According to PW91, CdAg in Pm-3m (remark: doubtful) has an average vF of 14.63 10⁵ m/s.
At the r²SCAN+rVV10 level, rock-salt PbSe in Fm-3m shows a cell volume per atom of 28.8 Å3/atom. In experiments on PbSe (Fm-3m), the volume is 28.71 Å³/atom (diffraction).
According to DFT-LDA, cubic copper(I) oxide in No. 224 has a CBM effective mass of 0.90 m0. As measured, it has an electron mass of 0.99 m_e.
According to GGA-PBEsol, monoclinic Nb2TaRe in No. 10 has a ⟨d⟩ from the Ta site to its 8 NNs of 2.792 Å.
According to GGA-PBE, rhombohedral Al4C2Ge in No. 160 (P = 9 GPa) has a density of 3.622 g cm⁻³, an average nearest-neighbor distance of 2.086 Å and a volume strain εV of -8.796 %.
According to GGA-PBEsol, tetragonal LaAgTa2O7 in No. 119 (-1% uniaxial deformation along [110]) has a direction-averaged hole mass mh (harmonic mean) of 2.036 m0, a strain energy of 0.728 meV atom⁻¹ and a uniaxial normal stress (compression negative) of -1.629 GPa.
At the DFT-LDA level, monoclinic SbFeO2F2 in No. 15 shows a largest atomic spin magnetic moment of 4.111 μ_B.
According to GGA-PBEsol, a 2D form of ordered W0.5Mo0.5O3 (uniaxially strained in-plane by -2%, normal to a shortest lattice vector) has a CBM effective mass of 0.36 m0.
At the PBE+D3(BJ) level, TaWMo2Se8 in Pmm2 shows a cell volume per atom of 20.1 Å3/atom.
At the GGA-PBEsol level, MnFePd3Ni3 in Pmmm (at 4.5 GPa) shows an a of 3.632 Å, a cell length b of 3.668 Å, a c of 7.367 Å, a density of 10.26 g cm⁻³, an average nearest-neighbor distance of 2.528 Å and a shortest bond length from Pd to its first coordination sphere of 2.521 Å.
According to r²SCAN+rVV10, Hf4S7Se in P3m1 (-2.25% biaxial strain in the (0001) plane, other dimensions held) has a computed electronic band gap of 0.96 eV.
According to Tersoff (force field), orthorhombic ordered Ge0.125Si0.875 in No. 38 (+1% uniaxial deformation along [001]) has a cell volume per atom of 20.4 Å3/atom.
According to r²SCAN+rVV10, Sc4InAl2GaN8 in P2/m (+1% uniaxial strain along [010]) has a CBM effective mass of 0.33 m0.
According to WC, hexagonal PdCo in No. 187 has a density of electronic states g(E) within roughly 0.2 eV on either side of the Fermi level of 1.058 states/eV per atom, an average vF of 3.280 10⁵ m/s, a spin polarisation of the electronic states near the Fermi level of -73.55 % and a largest atomic spin magnetic moment of 2.037 μ_B. Measurements on PdCo (phase not stated) find an ordered moment of 1.97 μB (for Co, neutron diffraction).
At the PET-OMat-S (machine-learned potential) level, hexagonal NbWMoC3 in No. 187 (P-6m2 ordering, 0% unlike pairs) shows a cell volume per atom of 10.9 Å3/atom.
At the PET-OMAD-S (machine-learned potential) level, NbSiC2 in P3m1 (+2% biaxial strain in the (0001) plane, other dimensions held) shows a strain energy of 12.66 meV atom⁻¹ and a ⟨σ∥⟩ (tension positive) of 8.018 GPa.
According to DFT-LDA, rhombohedral ordered In0.6Ga0.4As in No. 160 has a cell volume per atom of 25.5 Å3/atom.
At the MACE-MPA-0+D3(BJ) (machine-learned potential) level, YAlS3 in R32 shows a cell volume per atom of 20.6 Å3/atom.
According to GGA-PBEsol, orthorhombic Fe4CdB4Pb in No. 65 has a net spin moment of 0.43 μB per atom.
At the GFN1-xTB (tight binding) level, NbSSe in P3m1 (+1.6% biaxial strain in the (0001) plane) shows a cell volume per atom of 16.6 Å3/atom.
At the GGA-PBEsol level, tetragonal Co2Mn in No. 140 shows a formation energy per atom of 0.29 eV atom⁻¹.
At the HSE06@PBE level, rhombohedral MgZnGaAl3O8 in No. 160 ((0001) plane strained biaxially by -1.6%) shows a computed electronic band gap of 5.91 eV.
At the HSE06@PBE level, Tl3AsSe3 in R3m shows a computed electronic band gap of 1.43 eV. As measured, it has a band gap of 1.3 eV.
According to GGA-PBEsol, PbFCl-type CaFI has a K0 of 21 GPa.